1. Tl2NaRhF6 (Fm-3m): PBEsol lowest optical phonon at the zone centre (negative if imaginary) 34.52 cm⁻¹
2. TaSiC$_{2}$ (P-4m2, tetragonal): PBEsol density of states within about 0.2 eV of the Fermi level 0.240 states/eV per atom, shear modulus (Hill average) 78.54 GPa, Young's modulus (Hill average) 210.3 GPa, elastic constant C11 395.0 GPa, elastic constant C12 95.52 GPa, elastic constant C13 160.4 GPa
3. NaAlSi (P4/nmm): PET-OMAD-S (machine-learned potential) bulk modulus 38 GPa
4. WGeC$_{2}$ (P-4m2, tetragonal): PBEsol volume 12.7 Å³/atom
5. ordered Sn$_{0.125}$Si$_{0.875}$ (I-42m, tetragonal): r²SCAN volume 21.6 Å³/atom
6. villiaumite (NaF): PBE (remark: without LO-TO splitting) highest zone-center phonon 229 cm-1 [experimental value: highest zone-centre phonon = 250.5 cm⁻¹]
7. Heusler YPd2Pb (Fm-3m): PET-OMAD-S (machine-learned potential) formation energy -0.71 eV/atom
8. SnMgN$_{2}$ (R-3m, rhombohedral), in the MgGeN$_{2}$ lattice: rev-vdW-DF2 theoretical smallest direct gap 3.779 eV [experimental value: unstrained SnMgN2 (alloy, Fm-3m): band gap = 2.3 eV]
9. ordered Sc$_{0.5}$Al$_{0.5}$N (P3m1, trigonal), biaxially strained by +2.4% in the (0001) plane: SevenNet-l3i5 (machine-learned potential) lowest optical phonon at the zone centre (negative if imaginary) 211.0 cm⁻¹
10. rock-salt AgCl: GW (G0W0 from PBE) theoretical band gap 2.14 eV [experimental value: band gap = 3.0 eV]
11. NaLi2P (Fm-3m): PET-OMat-S (machine-learned potential) bulk modulus 39 GPa
12. tetragonal TiPbO$_{3}$: PET-OMAD-S (machine-learned potential) elastic constant C44 54.01 GPa, Poisson's ratio (Hill average) 0.262, longitudinal speed of sound in a polycrystal 4.081 km/s, transverse speed of sound in a polycrystal 2.318 km/s, elastic Debye temperature 329.4 K [experimental value: C44 = 71 GPa (single crystal, Brillouin scattering), Poisson's ratio = 0.2 (tetragonal perovskite), Debye temperature = 337 K (polycrystal, calorimetric, specific heat)]
13. 3R-GaCuO$_{2}$: PBEsol theoretical band gap 0.93 eV [experimental value: band gap = 2.55 eV (powder, optical absorption)]
14. Ir$_{3}$Nb (Pm-3m, cubic): PBEsol density of states within about 0.4 eV of the Fermi level 0.416 states/eV per atom, shear modulus (Hill average) 227.8 GPa, Young's modulus (Hill average) 561.2 GPa, elastic constant C11 580.6 GPa, elastic constant C12 233.3 GPa, elastic constant C44 273.1 GPa
15. NaNCO (R3m, rhombohedral): PBEsol theoretical band gap 4.39 eV
16. AlSc$_{2}$N$_{3}$ (I4/mmm, tetragonal), +1.5% [001] uniaxial strain: PBEsol on HSE06 bands with spin–orbit coupling electron mobility at 300 K (mean over directions) 483.2 cm²/(V s), electron mobility at 300 K (along the stress) 66.97 cm²/(V s), electron mobility at 300 K (across the stress, on average) 691.3 cm²/(V s), hole mobility at 300 K (mean over directions) 285.4 cm²/(V s), hole mobility at 300 K (along the stress) 166.3 cm²/(V s), hole mobility at 300 K (across the stress, on average) 345.0 cm²/(V s)
17. AuIr (P-6m2, hexagonal): PET-OMat-S (machine-learned potential) volume 16.2 Å³/atom
18. MoReTaP$_{3}$ (P-6, hexagonal): PET-OMAD-S (machine-learned potential) lowest optical phonon at the zone centre (negative if imaginary) 136.4 cm⁻¹
19. WGeSi (P4/nmm, tetragonal): PBEsol volume 14.1 Å³/atom
20. PdB (Pnma, orthorhombic): PBEsol theoretical band gap 0.00 eV
21. stishovite (SiO2) (P42/mnm), +2% uniaxial strain along [100]: RPBE+D3 theoretical band gap 5.09 eV [experimental value: unstrained SiO2 (P42/mnm): optical gap = 8.75 eV (single crystal, 290 K, optical absorption threshold)]
22. Li3As (Fm-3m): rSCAN electron effective mass 0.39 m_e
23. AlTi$_{2}$C MAX phase, biaxially strained by +2% in the (0001) plane: PBEsol lattice constant a 3.098 Å, lattice constant c 13.51 Å, density 3.983 g/cm³, mean distance to the nearest neighbour 2.303 Å, shortest distance from Ti to its first shell of neighbours 2.111 Å, longest distance from Ti to its first shell of neighbours 2.111 Å [experimental value: unstrained AlTi2C (211 MAX phase, P63/mmc): density = 4.1 g/cm³; unstrained AlTi2C (H phase, Cr2AlC type, P63/mmc): a = 3.06, c = 13.62 Å]
24. In$_{2}$AlP$_{2}$As (I-4m2, tetragonal): mBJ electron effective mass 0.14 m_e
25. MgPb$_{2}$Se$_{2}$Te (I4/mmm, tetragonal): PET-MAD-S 1.6 (machine-learned potential) bulk modulus 48 GPa
26. ZnO, +2% [0001] uniaxial strain: PBEsol volume 11.9 Å³/atom [experimental value: unstrained ZnO (P63mc): volume = 11.90 Å³/atom (293 K, diffraction)]
27. hcp Zn, biaxially strained by -1.2% in the (0001) plane: r²SCAN volume 14.0 Å³/atom [experimental value: unstrained Zn (P63/mmc): volume = 15.21 Å³/atom (diffraction)]
28. L21 AlRu$_{2}$Ti: r²SCAN volume 13.9 Å³/atom
29. Si4GeC3 (P-43m): r²SCAN energy of mixing from SiC and SiGe in the F-43m structure 426.1 meV/atom
30. Li2PtIn (F-43m): PET-OMAD-S (machine-learned potential) bulk modulus 78 GPa
31. Na3YLu2S6 (C2/m): PET-OMAD-S (machine-learned potential) transverse speed of sound in a polycrystal 2.344 km/s, elastic Debye temperature 278.9 K
32. CuAu-ordered Ga$_{0.5}$Al$_{0.5}$N, biaxially strained by +0.8% in the (001) plane: PBEsol strain normal to the (001) plane -0.903 %